Calculated properties

formula, symmetry, functional, remark, result, experiment
L12 Mn3Ir, Pm-3m, PBEsol, -, ΔE_f -0.12 eV atom⁻¹, -
413 MAX phase AlTi4N3, -, MS2, -, C33 393 GPa; C44 173 GPa; C66 163 GPa, -
Ca3Fe2Si3O12, Ia-3d, RPBE, in its own antiferromagnetic order, magnetization M 0.00 μB per atom, -
Co2TiGa, Fm-3m, optB86b-vdW, -, cell parameter a 5.789 Å, a = 5.848 Å (298 K)
spinel MnFe2O4, Fd-3m, HSE06, -, ΔE_f -1.85 eV atom⁻¹, "formation enthalpy = -1228.8 kJ/mol (cubic, 298 K)"
MgCu2, Fd-3m, r2SCAN, -, ΔE_f -0.13 eV atom⁻¹, "formation enthalpy = -35 kJ/mol, or -0.121 eV/atom (C15)"
aluminum nitride (AlN), -, r2SCAN, "of the electrons alone, at long wavelengths", optical anisotropy Δn 0.0487, -
BaV2O6·H2O, P2_12_12_1, r2SCAN+D3, -, cell parameter a 7.355 Å; b lattice parameter 8.982 Å; lattice parameter c 9.605 Å, -
Zr2Co, I4/mcm, BEEF-vdW, -, spin moment of zirconium 0.00 μB; spin moment of cobalt 0.00 μB, -
β-manganese sulfide, -, vdW-DF3-opt2, -, ΔE_f -0.63 eV atom⁻¹, "formation enthalpy = -47.6 kcal/mol, or -1.03 eV/atom (β, sphalerite, 298 K)"
t-sodium thiophosphate, -, BEEF-vdW, -, cell parameter a 6.991 Å; lattice parameter c 7.163 Å, "a = 6.952, c = 7.076 Å (tetragonal, diffraction)"
Ba3V2O8, R-3m, PBE, without LO-TO splitting, highest Γ-point phonon frequency 841 1/cm, -
mullite-type Bi2Ga4O9, -, optB88-vdW, -, C33 199 GPa; C44 60.7 GPa; C66 69.1 GPa, -
rutile germanium dioxide, P4_2/mnm, RPBE, -, ΔE_f -1.38 eV atom⁻¹, formation enthalpy = -580.1 kJ/mol (298.15 K)
anti-ReO3 copper nitride, -, revPBE, -, calculated E_g 0.31 eV, "optical gap = 1.92 eV (anti-ReO3, UV-vis absorption)"
normal spinel magnesium aluminate, -, B3LYP, -, calculated E_g 7.54 eV, -